Computed values

[r²SCAN] Ba2CoWO6 (space group Fm-3m): length of lattice vector a = 8.104 angstrom [experimental value: a = 8.103 Å (diffraction)]
[B3LYP] cubic GaMo4S8: Mo spin magnetic moment ms = 0.18 μ_B
[LDA] monoclinic GaTe (space group C2/m): length of lattice vector a = 16.884 angstrom, unit-cell edge length b = 4.052 angstrom, length of lattice vector c = 10.230 angstrom, β = 102.78 degrees [experimental value: a = 17.404, b = 4.077, c = 10.456 Å (on the paper's own axes)]
[r2SCAN+D3] dimorphite (As4S3): elastic stiffness c33 = 15.5 GPa, elastic stiffness c44 = 8.6 GPa, elastic stiffness c66 = 8.0 GPa
[BLYP] GdPd (space group Cmcm): formation enthalpy = -1.00 eV per atom [experimental value: formation enthalpy = -165.2 kJ/mol, or -0.8561 eV/atom (powder, direct synthesis calorimetry)]
[B3LYP] hP12-WB2: elastic stiffness c33 = 691 GPa, elastic stiffness c44 = 217 GPa, elastic stiffness c66 = 234 GPa
[PBEsol] monoclinic W18O49: cell volume per atom = 13.2 Å³ per atom [experimental value: volume = 13.16 Å³/atom (diffraction)]
[vdW-DF3-opt2] β-NaFeO2-type ZnGeN2: calculated energy gap = 1.76 eV [experimental value: band gap = 3.3 eV (approximate value)]
[MACE-MPA-0 (a learned potential that was trained on PBE), at its own relaxed structure and not DFT's] Hf5Sn3 (space group P63/mcm): cell volume per atom = 22.2 Å³ per atom [experimental value: volume = 21.79 Å³/atom (diffraction)]
[PBEsol] α-Bi2O3: formation enthalpy = -1.25 eV per atom [experimental value: formation enthalpy = -573.9 kJ/mol]
[r²SCAN] ferberite (FeWO4) (space group P2/c): formation enthalpy = -2.05 eV per atom [experimental value: formation enthalpy = -1155 kJ/mol, or -1.9951 eV/atom (298 K)]
[PBE] C15 GdRh2: formation enthalpy = -0.71 eV per atom [experimental value: formation enthalpy = -196 kJ/mol, or -0.678 eV per atom (give or take 0.017, by direct synthesis calorimetry)]